Simulation summary

[r2SCAN+rVV10] Te2W (Pmn2_1, #31), 2D form, 2 layers: WF = 4.55 eV; vs lab value: Te2W (Pmn21): work function 4.9 eV ((001) face, laser ARPES)
[DFT (LDA)] IrRu (110) (P4/mmm, #123), 3.8 Å film: WF = 5.32 eV
[DFT (r2SCAN)] Ru (0001), 6.4 Å film: WF = 4.96 eV; vs lab value: work function 5.52 eV (single crystal, (0001) face, photoemission)
[DFT (r2SCAN)] NaTl-type LiZn (111) (Fd-3m, #227), 14.0 Å film: WF = 2.92 eV
[DFT-PBEsol] B19 MoPt (001), 14.7 Å film: WF = 5.23 eV
[DFT (r2SCAN)] Al5CoNi (010) (Cm, #8), 4.2 Å film: WF = 4.33 eV
[DFT (r2SCAN)] Ag2Cd (110) (Immm, #71), 9.8 Å film: WF = 4.42 eV
[DFT-PBEsol] Ni3Sn (0001) (P6_3/mmc, #194), 10.6 Å film: WF = 4.82 eV
[DFT-PBE] CoCrIrPb (110) (F-43m, #216), 4.5 Å film (remark: doubtful: the run may have ended in a false, metastable or unconverged electronic or spin state): WF = 4.08 eV
[rVV10] Cl4FeMn (C2/m, #12), 2D form, 2 layers: WF = 5.83 eV
[DFT-PBEsol] Ta2CrSi6 (C222), (001) surface, 12.9 Å film (remark: doubtful): WF = 3.92 eV
[DFT (r2SCAN)] TiW2 (Cmmm), (010) surface, 6.7 Å film: WF = 4.70 eV
[WC] LiO2Ti, thin (001)-oriented layer, about 8 Å thick, with In for the outermost Ti: WF = 3.49 eV
[DFT-PBEsol] GaRu3 (100) (I4/mmm, #139), 7.4 Å film: WF = 4.90 eV
[DFT-PBEsol] Si2WZr (010) (Pmc2_1, #26), 10.0 Å film: WF = 3.54 eV
[DFT (r2SCAN)] MnS2Zn (110) (P4/mmm, #123), 9.8 Å film: WF = 4.03 eV
[DFT-PBE] C3Ta2V (001) (Immm, #71), 9.3 Å film: WF = 3.86 eV
[DFT (r2SCAN)] gamma-AlTi (110) (P4/mmm, #123), 16.0 Å film: WF = 4.10 eV
[DFT-PBE] BiC2Nb (R3m, #160), 2D form, 4 layers (remark: doubtful): WF = 5.58 eV
[DFT-PBE] CoNiSi4 (11-20) (R-3m, #166), 5.7 Å film: WF = 4.86 eV
[DFT (LDA)] NiAs-type PV (10-10), 10.9 Å film (remark: doubtful): WF = 5.04 eV
[DFT (LDA)] MnP-type NiSi (Pnma), (001) surface, 11.2 Å film: WF = 4.53 eV; vs lab value: NiSi (Pnma): work function 4.84 eV (approximate value)
[DFT (r2SCAN)] Ag2CuSn (100) (Pmn2_1, #31), 6.9 Å film: WF = 4.50 eV
[DFT-PBE] Cu2Pd5 (100) (C2/m, #12), 16.4 Å film: WF = 4.88 eV